First-principles data

Within DFT (PBE), rock-salt SnAs in Fm-3m is found to have a volume per atom of 24.5 Å^3/atom.

Li2F in P-3m1 was studied in DFT (PBE), where its volume per atom equals 12.2 Å^3/atom.

orthorhombic CsCu2Br3 in Cmcm was studied in DFT (PBEsol), where its volume per atom equals 28.6 Å^3/atom. Measurements on it find a volume of 29.52 Å³/atom (diffraction).

tetragonal K2LiMnF6 in I4/mmm was studied in PBE+U, where its volume per atom equals 13.6 Å^3/atom.

tetragonal PbSi9 in I-4m2 was studied in DFT (PBEsol), where its volume per atom equals 21.6 Å^3/atom.

FeTaO4 in F222 was studied in DFT (PBEsol), where its volume per atom equals 12.2 Å^3/atom.

Within DFT (PBEsol), orthorhombic GaVS4 in Cmmm is found to have a volume per atom of 18.3 Å^3/atom.

Within DFT (PBEsol), hexagonal Y2InGaO6 in P-6m2 (under an applied pressure of 8 GPa) is found to have a volume per atom of 12.6 Å^3/atom.

theta-Al2O3 was studied in PET-OMat-S (machine-learned potential), where its volume per atom equals 9.6 Å^3/atom. Experiment gives it a volume of 9.37 Å³/atom (diffraction).

Within PET-OMAD-S+D3(BJ) (machine-learned potential), monoclinic InSbS3 in C2/m is found to have a volume per atom of 22.6 Å^3/atom.

Pb2HfTiO6 in P4/mmm (at 20 GPa) was studied in MACE-MPA-0 (machine-learned potential), where its volume per atom equals 12.3 Å^3/atom.

Within PET-OMat-S (machine-learned potential), MnFeCoNi9 in Amm2 is found to have a volume per atom of 11.0 Å^3/atom.

monoclinic GeSi4 in Cm was studied in GFN1-xTB (tight binding), where its volume per atom equals 22.4 Å^3/atom.

Within DFT (PBEsol), cubic Mg3Sb2P4 in P-43m (+1.2% (001) biaxial strain) is found to have a volume per atom of 25.5 Å^3/atom.

tetragonal NiCuIn4 in I422 was studied in WC, where its volume per atom equals 18.6 Å^3/atom.

Within DFT (PBEsol), orthorhombic Pb2SnTiS6 in Amm2 (under an applied pressure of 1 GPa) is found to have a volume per atom of 25.8 Å^3/atom.

tetragonal Zr2NS in P4/mmm was studied in PET-OMAD-S (machine-learned potential), where its volume per atom equals 14.6 Å^3/atom.

tetragonal GaBN2 in P-4m2 was studied in r2SCAN+D4, where its volume per atom equals 8.4 Å^3/atom.

Within DFT (PBE), tetragonal BiSbO4 in P-4m2 (under an applied pressure of 4 GPa) is found to have a volume per atom of 12.8 Å^3/atom. In experiments on BiSbO4 (C2/c) at ambient pressure, the volume is 12.86 Å³/atom (293 K, diffraction).

Cu2ClI in R-3m was studied in GFN1-xTB (tight binding), where its volume per atom equals 20.5 Å^3/atom.

Within PBE+D3(BJ), rhombohedral ScAlSe2Te in R3m is found to have a volume per atom of 24.1 Å^3/atom.

Within DFT (PBEsol), Na2Mg5Sn3 in I4/mmm (+2.25% biaxial strain in the (001) plane) is found to have a volume per atom of 25.9 Å^3/atom.

Within PET-OMat-S (machine-learned potential), orthorhombic ZrTi2NiSi4 in Pmm2 is found to have a volume per atom of 15.1 Å^3/atom.

tetragonal AgInMo2O8 in I-4 (under an applied pressure of 10 GPa) was studied in CHGNet 0.3.0 (machine-learned potential), where its volume per atom equals 11.7 Å^3/atom.

Within PBE+U, orthorhombic BaNb4V2O16 in Amm2 is found to have a volume per atom of 13.3 Å^3/atom.

Within DFT (PBEsol), rhombohedral TiTaNb2Co8 in R3m (+3% (0001) biaxial strain) is found to have a volume per atom of 12.5 Å^3/atom.

Within DFT-LDA, tetragonal CaSnO2I2 in P4mm (under an applied pressure of 2 GPa) is found to have a volume per atom of 20.3 Å^3/atom.

cubic perovskite BaMoO3 in Pm-3m was studied in DFT (PBEsol), where its volume per atom equals 13.0 Å^3/atom.

Within MACE-MPA-0 (machine-learned potential), tetragonal AgIn3 in I4/mmm (-2% (001) biaxial strain) is found to have a volume per atom of 24.1 Å^3/atom.

LiCH3O3 in Pna21 was studied in PBE+D3(BJ), where its volume per atom equals 9.6 Å^3/atom.

Within MACE-MPA-0 (machine-learned potential), tetragonal Rb2Ca2AsSb in P4mm (+1.5% (001) biaxial strain) is found to have a volume per atom of 38.0 Å^3/atom.

Within MACE-MPA-0+D3(BJ) (machine-learned potential), monoclinic In4S3Te3 in Cm (-2% (100) biaxial strain) is found to have a volume per atom of 25.9 Å^3/atom.